| crystal | symmetry | system | method | remark | result | lab value |
|---|---|---|---|---|---|---|
| rhombohedral Cs3Hf3Ge3SbO16 | R3m | - | r²SCANh | - | ion-clamped dielectric constant 2.51; lowest optical phonon frequency ω_opt(Γ) 36 1/cm; top of the phonon spectrum at Γ with the LO–TO correction applied 883 1/cm | - |
| As4S3 | R3m | - | HSE06 | - | computed band gap 2.62 eV | - |
| tetragonal InSn | P4/mmm | - | r²SCAN+rVV10, from the Fermi surface | - | average Drude plasma frequency 10.39 eV | - |
| BaPd3Ge2 | P6/mmm | - | PBEsol | - | bulk modulus B_0 104 GPa | - |
| monoclinic Cu2ZnSnTe2Se2 | C2 | - | Boltzmann equation in r²SCAN+rVV10 | - | fractional contribution of intermode tunnelling to κ_ph at T = 300 K from the phonon Boltzmann equation in r2SCAN 1.49 %; mean ratio of phonon line width to phonon frequency at 300 K (DFT-BTE, r2SCAN) 1.88 % | - |
| BaGdO3 | R-3c | - | r2SCAN | - | density ρ 6.80 g/cm³; energy relative to competing phases 122 meV atom⁻¹; E_coh 5.86 eV atom⁻¹; N(E_F) 0.28 per eV per atom | - |
| rhombohedral CuAu4Sn | R3 | - | r²SCAN, from the Fermi surface | - | average Drude plasma frequency 6.05 eV | - |
| orthorhombic ordered Mg0.5Zn0.5F2 | Cmmm | - | DD-r²SCANH with spin-orbit coupling | - | computed band gap 11.40 eV | - |
| hexagonal CaAg5 | P6/mmm | - | r2SCAN | - | bulk modulus B_0 77 GPa | - |
| B-type Sm2O3 | - | - | r2SCAN | - | formation energy per atom -3.72 eV atom⁻¹ | formation enthalpy -1823 kJ/mol, or -3.779 eV/atom (monoclinic, 298 K) |
| trigonal LiLaAl4Si4 | P-3m1 | - | r2SCAN | - | total magnetic moment per atom 0.00 μ_B/atom | - |
| Ag2Ga2TeS3 | C2 | - | strained cells' stresses (r²SCAN) | - | AMSET input longitudinal modulus 83 GPa | - |
| tetragonal BaLaNbVO6 | I-4 | - | r2SCAN | - | largest atom-resolved magnetic moment 1.89 Bohr magnetons; magnetization 0.00 T; energy advantage of parallel spin alignment over the best alternative arrangement -70 meV per magnetic atom | - |
| tetragonal ordered Ba0.5Ca0.5Tl3 | P4/mmm | (112) surface plane | r2SCAN | - | work function 3.20 eV | - |
| monoclinic Ga2Ti6O13 | C2/m | - | r2SCAN | - | computed Kane energy at the minimum direct band gap 0.06 eV | - |
| trigonal ordered Cd0.5Zn0.5MoN2 | P-3m1 | - | r2SCAN | - | mean atomic volume 10.5 Å³ per atom | - |
| orthorhombic RhSbSe | Pbca | wavelength: 980, thickness: 1000, diameter: 20, bias: 1, gap: HSE06, bands: hse06 | AMSET (on HSE06's bands) | - | electron drift mobility in the photodiode 331.2 cm2/V·s; hole drift mobility in the photodiode 199.1 cm2/V·s | - |
| inverse trirutile V2WO6 | - | - | Boltzmann equation in r²SCAN+U | without scattering by spins | r2SCAN+U Boltzmann-transport phonon thermal conductivity anisotropy factor (highest/lowest direction) at T = 300 K 1.41; κ_lat along the lowest-conductivity axis (T = 300 K, BTE, r²SCAN+U) 8.16 W m-1 K-1; r2SCAN+U BTE lattice thermal conductivity κ_lat at 300 K, averaged over x, y and z 10.41 W m-1 K-1 | - |
| rhombohedral ScAlO3 | R-3 | - | HSE06 | - | computed band gap 6.39 eV | - |
| BaMg2Sb2 | P-3m1 | carriers: electrons | a model fitted to full electron-phonon transport (PBEsol, on bands fitted to HSE06's) | - | peak thermoelectric power factor for electron doping 19 μW/(cm K²) | - |
| hexagonal Ca3Y2As3 | P63/mcm | - | r2SCAN | - | density ρ 4.26 g/cm³; energy relative to competing phases 139 meV atom⁻¹; E_coh 4.09 eV atom⁻¹; N(E_F) 0.62 per eV per atom | - |
| trigonal Cu2ZnAl | P-3m1 | - | PBEsol | - | mean atomic volume 13.4 Å³ per atom | - |
| half-Heusler NbIrGe | - | - | r²SCAN with spin-orbit coupling | - | signed inversion gap at the r2SCAN level (positive if normal, negative if inverted) 1.65 eV | - |
| zircon-type HfSiO4 | - | temperature: 300, grain: 20 | Boltzmann equation in r²SCAN | - | average lattice thermal conductivity at 300 K from the Boltzmann transport equation with r2SCAN 20.26 W m-1 K-1; smallest eigenvalue of the κ_L tensor at 300 K (r2SCAN-BTE) 19.31 W m-1 K-1; lattice thermal conductivity anisotropy ratio κ_max/κ_min at 300 K (BTE, r2SCAN) 1.15; mean ratio of phonon line width to phonon frequency at 300 K (DFT-BTE, r2SCAN) 1.00 %; fractional contribution of intermode tunnelling to κ_ph at T = 300 K from the phonon Boltzmann equation in r2SCAN 1.60 %; direction-averaged κ_L (r2SCAN, 300 K, 20 nm grains) 6 W m-1 K-1 | thermal conductivity 13.3 W/(m K) (polycrystal, 97.6% dense, 303 K, laser flash and hot disk) |
| tetragonal ordered In1.2Ga0.8Te5 | P4/m | - | r²SCAN+rVV10 | - | density ρ 5.94 g/cm³; energy relative to competing phases 1 meV atom⁻¹; E_coh 2.89 eV atom⁻¹ | - |
| Nb2Ge | Fddd | - | linear response in r²SCAN | - | λ_ep 0.79 | - |
| orthorhombic BeNbTe | Cmcm | - | isotropic Eliashberg theory in r²SCAN | - | isotropic Eliashberg T_c 5.8 K | - |
| NZP-type BaZr4(PO4)6 | - | - | r2SCAN | - | density ρ 3.40 g/cm³; energy relative to competing phases -15 meV atom⁻¹; E_coh 6.27 eV atom⁻¹ | - |
| GeTe2 | Fdd2 | - | HSE06 | - | computed min. direct gap 1.36 eV | - |
| rhombohedral YBO3 | R-3c | temperature: 300 | Boltzmann equation in r²SCAN | - | average lattice thermal conductivity at 300 K from the Boltzmann transport equation with r2SCAN 6.51 W m-1 K-1; smallest eigenvalue of the κ_L tensor at 300 K (r2SCAN-BTE) 6.48 W m-1 K-1; lattice thermal conductivity anisotropy ratio κ_max/κ_min at 300 K (BTE, r2SCAN) 1.01; mean ratio of phonon line width to phonon frequency at 300 K (DFT-BTE, r2SCAN) 2.02 %; fractional contribution of intermode tunnelling to κ_ph at T = 300 K from the phonon Boltzmann equation in r2SCAN 5.15 % | - |
| hexagonal Ir4PbSn3 | P-6m2 | - | a learned potential, on a structure that the potential relaxed and DFT didn't | - | volume after relaxation with a machine-learning interatomic potential instead of DFT 19.37 Å³ per atom; formation energy from a machine-learning potential on its own relaxed structure without DFT relaxation -0.117 eV atom⁻¹; ML-potential decomposition energy (negative if stable, structure relaxed by the potential and not by DFT) 84 meV atom⁻¹ | - |
| cubic Cs2HgPdF6 | Fm-3m | - | r2SCAN | - | formation energy per atom -2.16 eV atom⁻¹ | - |